Calculated properties

| Crystal | Space group | System | Theory | Result | experiment |
|---|---|---|---|---|---|
| ordered Pt2Ge0.5Si0.5 | P-6m2 | - | r²SCAN | DOS within ~0.2 eV of E_F 0.395 states/eV per atom | - |
| 3R-CaSi2 | R-3m | +2.4% biaxial strain in the (0001) plane | r²SCAN | DOS within ~0.2 eV of E_F 0.195 states/eV per atom; mean magnitude of the group velocity on the Fermi surface 4.234 10⁵ m/s; strain energy 12.76 meV atom⁻¹; average in-plane stress (σ_xx + σ_yy)/2 (tensile > 0) 3.674 GPa | - |
| CuO | P42/mmc | - | LDA (VWN) | DOS within ~0.2 eV of E_F 0.564 states/eV per atom; mean magnitude of the group velocity on the Fermi surface 2.930 10⁵ m/s | - |
| FeS (iron(II) sulfide) | - | atomically thin sheet | r²SCAN | DOS within ~0.2 eV of E_F 0.462 states/eV per atom | - |
| Ni2CoIrSi4 | Pm | +2.4% (001) biaxial strain, out-of-plane dimension fixed | PBE | DOS within ~0.2 eV of E_F 0.366 states/eV per atom | - |
| NiO (nickel oxide) | F-43m | - | LDA | DOS within ~0.2 eV of E_F 1.101 states/eV per atom; mean magnitude of the group velocity on the Fermi surface 3.036 10⁵ m/s; spin polarization near E_F -16.15 %; polycrystalline shear modulus in the Voigt-Reuss-Hill approximation 16.71 GPa; Young's modulus (Voigt–Reuss–Hill average) 48.70 GPa; single-crystal elastic constant C11 196.1 GPa | NiO (Fm-3m): shear modulus 90.77 GPa (single crystal, 298 K), Young's modulus 220 GPa (298 K, fully dense) |
| KNaBr3 | R-3c | - | PBE+D4 | DOS within ~0.2 eV of E_F 1.220 states/eV per atom | - |
| Sn8AuCo | C222 | uniaxially strained by -3% along [100], zero transverse strain | PBEsol | DOS within ~0.2 eV of E_F 0.389 states/eV per atom; strain energy 8.856 meV atom⁻¹; σ_uniaxial (tensile > 0) -4.221 GPa | - |
| VMoC2 | P4/mmm | on the lattice of TaMoC2 | PBEsol | DOS within ~0.2 eV of E_F 0.674 states/eV per atom; mean magnitude of the group velocity on the Fermi surface 4.631 10⁵ m/s | - |
| C15 ZrMn2 | Fd-3m | no spin | AM05 | DOS within ~0.2 eV of E_F 1.818 states/eV per atom | - |
| Sn2VS2Se4 | Cm | biaxially strained by +2.25% in the (001) plane | LDA | DOS within ~0.2 eV of E_F 0.601 states/eV per atom; spin polarization near E_F 51.72 %; maximum local spin moment 0.866 μ_B | - |
| PdNiGeSi | Pm | - | LDA | DOS within ~0.2 eV of E_F 0.287 states/eV per atom | - |
| NiSi2 | Fm-3m | -2% biaxial strain in the (111) plane | PW91 | DOS within ~0.2 eV of E_F 0.303 states/eV per atom; mean magnitude of the group velocity on the Fermi surface 6.358 10⁵ m/s | - |
| ordered Hf0.5Ti0.5TaSi2 | Pmmm | at 20 gigapascals | PW91 | DOS within ~0.2 eV of E_F 0.454 states/eV per atom | - |
| MoN (molybdenum mononitride) | P-62m | - | PW91 | DOS within ~0.2 eV of E_F 0.874 states/eV per atom | - |
| HfWO4 | Cmmm | - | LDA | DOS within ~0.2 eV of E_F 0.694 states/eV per atom | - |
| MnNiAs | P-62m | at 6 GPa | PBE | DOS within ~0.2 eV of E_F 0.757 states/eV per atom; spin polarization near E_F -46.95 %; maximum local spin moment 2.542 μ_B | - |
| SnOHCl | Pmm2 | in the TiOHCl lattice | LDA | DOS within ~0.2 eV of E_F 0.051 states/eV per atom | - |
| cubic scandium nitride | - | +4.5% (001) biaxial strain, out-of-plane dimension fixed | PBE | DOS within ~0.2 eV of E_F 0.015 states/eV per atom; strain energy 59.15 meV atom⁻¹; average in-plane stress (σ_xx + σ_yy)/2 (tensile > 0) 16.24 GPa | - |
| VAl | P-6m2 | +3% biaxial strain in the (0001) plane | r²SCAN | DOS within ~0.2 eV of E_F 0.601 states/eV per atom; mean magnitude of the group velocity on the Fermi surface 3.907 10⁵ m/s | - |
| K2PdF4 (potassium tetrafluoropalladate(II)) | I4/mmm | biaxially strained by -1% in the (001) plane | PBE | DOS within ~0.2 eV of E_F 0.251 states/eV per atom; strain energy 1.168 meV atom⁻¹; average in-plane stress (σ_xx + σ_yy)/2 (tensile > 0) -0.736 GPa | - |
| rock-salt NbC | Fm-3m | - | PBE | DOS within ~0.2 eV of E_F 0.371 states/eV per atom; mean magnitude of the group velocity on the Fermi surface 8.012 10⁵ m/s | - |
| TaGeSi | Fdd2 | +0.5% uniaxial strain along [100] | r²SCAN | DOS within ~0.2 eV of E_F 0.255 states/eV per atom; strain energy 0.373 meV atom⁻¹; σ_uniaxial (tensile > 0) 1.667 GPa | - |
| CuIr | P-1 | - | revTPSS | DOS within ~0.2 eV of E_F 1.230 states/eV per atom | - |